Simulation summary

At the HSE06+D3(BJ) level, monoclinic C11H7N in P21 ((001)-plane biaxial strain: +2.25%) shows a theoretical minimum direct energy gap of 3.506 eV and a hole conductivity effective mass (directional harmonic mean) of 2.715 mₑ.

Experimentally, unstrained ScNbO4 (monoclinic wolframite-type, P2/c) has a band gap of 4.8 eV (powder, UV-vis diffuse reflectance). At the DSH level, orthorhombic scandium orthoniobate in Cmmm (under uniaxial strain of -1.6% in the [100] direction) shows a theoretical minimum direct energy gap of 4.504 eV.